Simulation summary

compound	space group	case	theory	remark	result	measured
Au<sub>2</sub>Mg<sub>3</sub>Sc<sub>3</sub>	#189	-	GGA-PBEsol	-	compression modulus 73 GPa	-
chalcopyrite zinc silicon nitride	-	biaxial ε<sub>∥</sub> = +2%, (110) plane	GGA-PBEsol	-	lowest Γ-point phonon frequency excluding acoustic modes (imaginary reported as negative) 170.9 cm-1; one-third of the trace of the high-frequency dielectric tensor 5.340; long-wavelength index of refraction (isotropic average) 2.311	ZnSiN2 (Pna21): refractive index 2.18 (film, at 676.4 nm, in the basal plane, TM guided mode, assumed to be n_y)
Au2Pd2In	C2/m	-	GGA-PBEsol	doubtful	free-carrier plasma energy averaged over all directions 7.251 eV	-
AsFO	#33	ε_[001] = +1%, uniaxial	HSE06+D3(BJ)	without LO-TO splitting	highest optical phonon frequency at Γ 836 cm-1	-
Sb2SnSe5	P1	-1.6% biaxial strain in the (001) plane	rVV10	-	total energy per atom referenced to zero strain 1.106 meV per atom; direction-averaged in-plane stress σ<sub>ip</sub> (positive for tension) -0.338 GPa	-
wurtzite ZnO	P63mc	+1% uniaxial strain along [1-100], other dimensions held	PET-OMAD-S+D3(BJ) (machine-learned potential)	without LO-TO splitting	highest optical phonon frequency at Γ 530 cm-1	ZnO (P63mc): highest zone-centre phonon 552 cm⁻¹ (the silent B1 mode, at 10 K, by inelastic neutron scattering, on a single crystal)
3C-aluminum nitride	-	-	N12	-	V/N 10.1 Å³/atom	AlN (P63mc): volume 10.43 Å³/atom (diffraction)
MgZn2N2	P-3m1	-1% biaxial strain in the (0001) plane	PBEsol on HSE06 bands+SOC	-	μ<sub>n</sub> (directional avg., T = 300 K) 751.0 cm² V⁻¹ s⁻¹; average in-plane electron mobility at 300 K (strain plane) 711.0 cm² V⁻¹ s⁻¹; μ<sub>e</sub>,⊥(300 K) along the strain-plane normal 831.1 cm² V⁻¹ s⁻¹	-
Ca<sub>3</sub>O<sub>7</sub>Sc<sub>2</sub>	#139	-	r²SCAN	-	lowest Γ-point phonon frequency excluding acoustic modes (imaginary reported as negative) -125.6 cm-1	-
HfOZr<sub>3</sub>	#221	-	BEEF-vdW	-	lowest Γ-point phonon frequency excluding acoustic modes (imaginary reported as negative) 134.9 cm-1	-
NaPt<sub>2</sub>S<sub>3</sub>	#166	-	HSE	-	computed E<sub>g</sub> (direct) 2.033 eV	-
C<sub>3</sub>In<sub>2</sub>N<sub>6</sub>	#12	-	HSE	-	lowest Γ-point phonon frequency excluding acoustic modes (imaginary reported as negative) 42.68 cm-1	-
Ca5S4Se	C2/m	-	PET-OMat-S (machine-learned potential)	-	V/N 24.0 Å³/atom	-
WRuAg2	Ama2	-	AM05	doubtful: it includes the strain energy of another functional's geometry	ΔE<sub>f</sub> 0.54 eV atom⁻¹	-
Ag<sub>4</sub>STe<sub>3</sub>Ti	#8	-	mTASK	-	computed bandgap energy 1.49 eV	-
ordered HfSi<sub>0.5</sub>Ge<sub>0.5</sub>	#38	-	GGA-PBEsol	-	lowest Γ-point phonon frequency excluding acoustic modes (imaginary reported as negative) 103.1 cm-1; electron-phonon coupling strength λ 0.177; electronic mean free path ℓ at 300 K 17.04 nm	-
CaPtPb2O6	Cmmm	+3% uniaxial strain along [100]	LAK	doubtful: the average over energy may be far from the value at the Fermi level itself, and can even change the other way	near-Fermi-level density of states (DOS, window half-width ≈ 0.2 eV) 0.156 states/eV per atom	-
Li2ReBr4Cl2	P-1	-	BEEF-vdW	not the ground state; doubtful	directional harmonic mean hole mass ⟨1/m<sub>h</sub>*⟩⁻¹ 2.110 mₑ	-
C<sub>2</sub>Ta<sub>2</sub>Zr	#71	-	GGA-PBEsol	-	near-Fermi-level density of states (DOS, window half-width ≈ 0.2 eV) 0.312 states/eV per atom	-
trigonal barium disilicide	-	-	r²SCAN	-	a 4.053 angstrom; lattice parameter c 5.376 angstrom; density ρ 4.201 g/cc; mean nearest-neighbor separation 2.730 angstrom; average distance between Ba and its 6 nearest neighbours 3.310 angstrom	a = 4.065, c = 5.347 Å (polycrystal, powder XRD), density 4.26 g/cm³ (high-pressure form, EuGe2 type)
Ba<sub>2</sub>O<sub>6</sub>SnTa	#123	ε_[110] = -1.5%, uniaxial	HSE	-	near-Fermi-level density of states (DOS, window half-width ≈ 0.2 eV) 0.076 states/eV per atom; total energy per atom referenced to zero strain 2.278 meV per atom; uniaxial tensile stress (negative in compression) -3.361 GPa	-
Sc<sub>4</sub>Se<sub>3</sub>Si	#139	ε_[100] = +2%, uniaxial	r²SCAN	-	lowest Γ-point phonon frequency excluding acoustic modes (imaginary reported as negative) 99.48 cm-1	-
Al<sub>4</sub>As<sub>2</sub>InP<sub>3</sub>	#119	-	mBEEF	-	V/N 22.3 Å³/atom	-
CaLi<sub>2</sub>Rb<sub>2</sub>Se<sub>4</sub>Zn	#21	-	r2SCAN+D3(BJ)-ATM	-	electron effective mass 0.33 mₑ	-